| compound | symmetry | system | method | remark | result | measured |
|---|---|---|---|---|---|---|
| Co3NiSi4 | No. 146 | at 6 GPa | DFT-LDA | - | mean density of states in a window of roughly ±0.2 eV centred on E_F 0.373 states/eV per atom | - |
| NbZr2O6 | No. 164 | +3.6% biaxial strain in the (0001) plane, other dimensions held | DFT (PBEsol) | doubtful: the average over energy may be far from the value at the Fermi level itself, and can even change the other way | mean density of states in a window of roughly ±0.2 eV centred on E_F 0.720 states/eV per atom | - |
| Hf3SiNb2N6 | No. 164 | - | revPBE | - | mean density of states in a window of roughly ±0.4 eV centred on E_F 0.336 states/eV per atom | - |
| Ba2ZrRuO6 | No. 123 | - | SevenNet-0 (machine-learned potential) | not the ground state | K_0 149 GPa | - |
| HfTa3Si4 | No. 47 | at 20 GPa | DFT-LDA | - | mean density of states in a window of roughly ±0.2 eV centred on E_F 0.401 states/eV per atom | - |
| Ti2NbMoS8 | No. 12 | - | DFT (PBEsol) | - | theoretical energy gap 0.00 eV | - |
| KInHf2O6 | No. 121 | at 4 GPa | DFT (PBE) | - | cell length a 5.602 Å; unit-cell edge length c 8.199 Å; ρ 7.833 g/cc; mean nearest-neighbor separation 2.154 Å; average distance from the Hf site to its 6 nearest neighbors 2.080 Å | - |
| ZnIn2 | No. 140 | +0.8% uniaxial strain along [001] | PBE+D3(BJ) | - | mean density of states in a window of roughly ±0.2 eV centred on E_F 0.394 states/eV per atom | - |
| MoRu | No. 38 | - | PET-MAD-S 1.6 (machine-learned potential) | - | formation energy 0.18 eV/atom | - |
| K2WAgBr6 | Fm-3m | - | vdW-DF-C09 | - | mean density of states in a window of roughly ±0.2 eV centred on E_F 1.162 states/eV per atom | - |
| Rb4SnS4 | No. 215 | - | DFT (PBEsol) | - | theoretical energy gap 2.03 eV | - |
| Sr2ZrSnO6 | No. 38 | - | TPSS | doubtful: it includes the strain energy of another functional's geometry | formation energy -2.84 eV/atom | - |
| GeSn2O3 | No. 11 | - | DFT (PBE) | - | formation energy -1.19 eV/atom | - |
| GaScN2 | No. 156 | - | PET-OMat-S (machine-learned potential) | - | formation energy -1.05 eV/atom | - |
| Re3Co5 | No. 25 | +2.4% biaxial strain in the (010) plane, other dimensions held | DFT (PBEsol) | - | mean density of states in a window of roughly ±0.2 eV centred on E_F 1.044 states/eV per atom; spin polarization near E_F -24.06 %; maximum spin magnetic moment on a single atom 1.403 Bohr magnetons; half-trace of the in-plane stress tensor (compression negative) 14.86 GPa | - |
| Hg2SSe | P3m1 | -1% uniaxial strain along [0001] | vdW-DF | - | lowest zone-center optical phonon frequency (negative if imaginary) 21.69 cm^-1 | - |
| RuCuTi2 | No. 123 | - | PET-OMat-S (machine-learned potential) | - | atomic volume 14.6 Å3/atom | - |
| Ge2Si3C3Sn2 | No. 156 | - | MACE-MPA-0 (machine-learned potential) | - | G_H 36.28 GPa; E_VRH 97.44 GPa; elastic constant C11 150.8 GPa; elastic constant C12 81.19 GPa; elastic constant C13 67.35 GPa; elastic constant C33 199.4 GPa | - |
| In4AlGaSe3S3 | No. 8 | -2% biaxial strain in the (001) plane | PBE+D3(BJ) | - | atomic volume 23.7 Å3/atom | - |
| fcc Ir | No. 225 | - | r2SCAN meta-GGA | - | mean density of states in a window of roughly ±0.2 eV centred on E_F 0.910 states/eV per atom; avg. Fermi velocity v_F 7.916 10⁵ m/s; orientationally averaged unscreened plasma frequency 10.60 eV; direction-averaged ρλ 3.755 10⁻¹⁶ Ω m² | Ir (Fm-3m): product of resistivity and mean free path 3.8 10⁻¹⁶ Ω m² (film, 295 K, by Fuchs' model, Fuchs-Sondheimer fit of resistivity against thickness) |
| Ge2SiN4 | P21/m | +1% biaxial strain in the (001) plane | MACE-MPA-0 (machine-learned potential) | - | elastic strain energy 2.522 meV/atom; half-trace of the in-plane stress tensor (compression negative) 3.335 GPa | - |
| CrGeSeTe | No. 160 | - | MACE-MPA-0 (machine-learned potential) | - | K_0 47 GPa | - |
| Cs2Sn4Cl5Br5 | No. 8 | -1.2% uniaxial strain along [100] | HSE06@PBE | - | theoretical minimum direct energy gap 3.846 eV | - |
| CuBiTe2 | No. 160 | - | DFT (PBEsol) | - | atomic volume 31.4 Å3/atom | - |
| ZrSi6C7 | No. 119 | - | DFT (PBE) | - | hole eff. mass (directional harmonic avg.) 0.639 m₀ | - |
| GaAlBN3 | No. 156 | - | PET-MAD-S 1.6 (machine-learned potential) | - | atomic volume 9.3 Å3/atom | - |
| Sn | No. 221 | - | r2SCAN meta-GGA | - | atomic volume 28.6 Å3/atom | Sn (I41/amd): volume 27.05 Å³/atom (diffraction) |
| SnSi6C3 | No. 8 | +3.6% shear strain between [100] and [010] | PET-OMAD-S (machine-learned potential) | - | elastic strain energy 3.080 meV/atom; shear stress component 1.922 GPa | - |
| Zr2Si3C3Sn2 | No. 160 | - | rev-vdW-DF2 | - | formation energy 0.18 eV/atom | - |
| RbLiPb2Cl6 | No. 123 | on the lattice of CsLiPb2Cl6 | DFT (PBE) | - | theoretical minimum direct energy gap 2.191 eV | - |
| Al2SeS | No. 187 | - | PBE+D3(BJ) | - | theoretical energy gap 1.26 eV | - |
| alpha-CsCl | Pm-3m | - | HSE06 hybrid DFT | - | theoretical minimum direct energy gap 6.349 eV | band gap 8.3 eV (CsCl type, mostly low-temperature values) |